Simulation summary

Within AM05, ZnSe (zinc selenide) is found to have an atomic volume of 22 Å^3/atom. As measured, it has a volume of 22.76 Å³/atom (diffraction).
Within EAM (force field), TiAl3 (titanium trialuminide) [No. 65] is found to have an atomic volume of 17 Å^3/atom.
Within GGA-PBEsol, L12 scandium trialuminide is found to have an electronic density of states near the Fermi level (within about 0.2 eV) of 0.329 states/eV per atom, a mean Fermi velocity ⟨vF⟩ of 7.151 10⁵ m/s, a free-carrier plasma energy averaged over all directions of 5.771 eV and a ρ0λ averaged over transport directions of 13.04 10⁻¹⁶ Ω m².
LaLuO3 [P-6m2] was studied in PET-OMat-S (machine-learned potential), where its arithmetic mean of the Voigt and Reuss shear moduli equals 32.16 GPa, its Young's modulus E in the Hill approximation equals 87.45 GPa, its elastic stiffness c11 equals 138.8 GPa, its elastic stiffness c12 equals 92.91 GPa, its elastic stiffness c13 equals 45.18 GPa and its elastic stiffness c33 equals 313.4 GPa.
bcc rubidium was studied in r2SCAN meta-GGA, where its electronic density of states near the Fermi level (within about 0.2 eV) equals 0.824 states/eV per atom and its mean Fermi velocity ⟨vF⟩ equals 8.167 10⁵ m/s.
K4ZnAs2 [No. 166] ((0001) biaxial strain, ε = -1%) was studied in HSE06@PBE, where its computed energy gap equals 1.4 eV.
antifluorite sodium selenide (at 1 gigapascals) was studied in MACE-MPA-0 (machine-learned potential), where its atomic volume equals 26 Å^3/atom. When Na2Se (Fm-3m) at ambient pressure is measured, the volume is 26.31 Å³/atom (diffraction).
Within PET-OMat-S (machine-learned potential), AgSn3 [No. 139] is found to have a minimum optical phonon frequency ω_min at the Γ point (imaginary modes negative) of 35.14 1/cm.
Au [Im-3m] was studied in DFT-LDA, where its computed energy gap equals 0.0 eV. Experimentally, Au (phase not stated) has a band gap of 0 eV (a metal, no gap).
Ti2AlN [No. 194] was studied in r2SCAN meta-GGA, where its atomic volume equals 13 Å^3/atom.
ZnO (zinc oxide) (uniaxial [0001] strain of -2%) was studied in LDA+U, where its atomic volume equals 11 Å^3/atom. Measurements on unstrained ZnO (P63mc) find a volume of 11.90 Å³/atom (298 K, diffraction).
perovskite potassium zinc fluoride (at 12 gigapascals) was studied in PBE0@PBE, where its computed energy gap equals 7.6 eV.
Within DFT-LDA, MoZr3N4 [No. 187] is found to have an E_f of -1.7 eV atom⁻¹.
Within r2SCAN meta-GGA, AgCuRu [No. 156] is found to have a Debye temperature from elastic constants of 317.4 K.
Within revPBE, W3Ti2 [No. 139] is found to have an atomic volume of 17 Å^3/atom.
Pt (platinum) (at 1.5 gigapascals) was studied in GGA-PBEsol, where its a-axis length equals 3.912 angstrom, its volumetric mass density equals 21.65 g cm⁻³, its avg. NN distance rNN equals 2.766 angstrom, its shortest bond length from Pt to its first coordination sphere equals 2.766 angstrom, its largest Pt–ligand distance in the first coordination shell equals 2.766 angstrom and its volume strain εV equals -0.513 %. As measured, Pt (face-centered cubic, Fm-3m) at ambient pressure has a = 3.923 Å. As measured, Pt (native platinum, Fm-3m) at ambient pressure has a density of 21.45 g/cm³.
Within GGA-PBEsol, VTiC [No. 160] (with the lattice vectors of ZrTiC) is found to have a ρ0λ within the basal plane of 9.293 10⁻¹⁶ Ω m² and a c-axis resistivity scaling figure of merit (ρ0λ) of 9.669 10⁻¹⁶ Ω m².
LiMgPdSn [F-43m] was studied in GGA-PBEsol, where its E_f equals -0.6 eV atom⁻¹.
Within GGA-PBEsol, Y3TiN4 [No. 221] is found to have a Debye temperature from elastic constants of 686.6 K.
hexagonal hafnium diboride (uniaxial [0001] strain of -1.6%) was studied in GGA-PBE, where its atomic volume equals 10 Å^3/atom. Experiment gives unstrained HfB2 (P6/mmm) a volume of 9.90 Å³/atom (diffraction).
Within GGA-PBEsol, NbAl2Ir [No. 123] is found to have a Debye temperature from elastic constants of 383.0 K.
NiCuAl2 [No. 123] was studied in r2SCAN meta-GGA, where its compression modulus equals 156 GPa.
CdPbSe2 [P-4m2] was studied in DFT-LDA, where its CBM effective mass equals 0.28 m₀.
rhombohedral Al4C3 [R-3m] (+2.25% uniaxial strain along [0001], other dimensions held) was studied in GGA-PBEsol, where its strain energy equals 6.333 meV/atom and its axial stress under uniaxial loading (tensile positive) equals 7.808 GPa.
CaCN2 [R-3m] (+4.5% uniaxial strain along [0001]) was studied in HSE06@PBE, where its computed energy gap equals 4.9 eV.
Within GGA-PBEsol, Hg4TeS3 [No. 215] is found to have an arithmetic mean of the Voigt and Reuss shear moduli of 13.80 GPa, a Young's modulus E in the Hill approximation of 38.15 GPa, a maximum zone-centre phonon frequency ω_max of the modelled cell of 246.7 1/cm, an energy of mixing ΔE_mix (reference states: HgTe and HgS, both in space group F-43m) of 24.06 meV/atom, a ν (Hill average) of 0.383 and a longitudinal acoustic velocity (polycrystalline average) of 3.069 km s⁻¹.
Within GGA-PBEsol, TiAgAl [I4mm] is found to have an electronic density of states near the Fermi level (within about 0.2 eV) of 0.503 states/eV per atom, a mean Fermi velocity ⟨vF⟩ of 3.787 10⁵ m/s, an arithmetic mean of the Voigt and Reuss shear moduli of 62.47 GPa, a Young's modulus E in the Hill approximation of 160.2 GPa, an elastic stiffness c11 of 196.1 GPa and an elastic stiffness c12 of 79.35 GPa.
Within GGA-PBEsol, w-boron nitride (at 3 gigapascals) is found to have a volume strain εV of -0.761 %.
TaSiC2 [No. 156] was studied in MS2, where its electronic density of states near the Fermi level (within about 0.2 eV) equals 0.468 states/eV per atom and its mean Fermi velocity ⟨vF⟩ equals 3.350 10⁵ m/s.
InScN2 [No. 160] was studied in GGA-PBEsol (remark: without LO-TO splitting), where its highest phonon wavenumber at q = 0 (without LO–TO splitting) equals 587 1/cm.
Sc3InC [Pm-3m] (on the lattice of Ti3InC) was studied in DFT-LDA, where its longitudinal acoustic velocity (polycrystalline average) equals 8.341 km s⁻¹, its transverse acoustic velocity vT in polycrystalline form equals 4.810 km s⁻¹ and its Debye temperature from elastic constants equals 653.6 K.
Mg4RhAu3 [No. 229] was studied in DFT-LDA, where its electronic density of states near the Fermi level (within about 0.4 eV) equals 0.396 states/eV per atom and its energy of mixing ΔE_mix (reference states: MgRh and MgAu, both in space group Pm-3m) equals -7.404 meV/atom.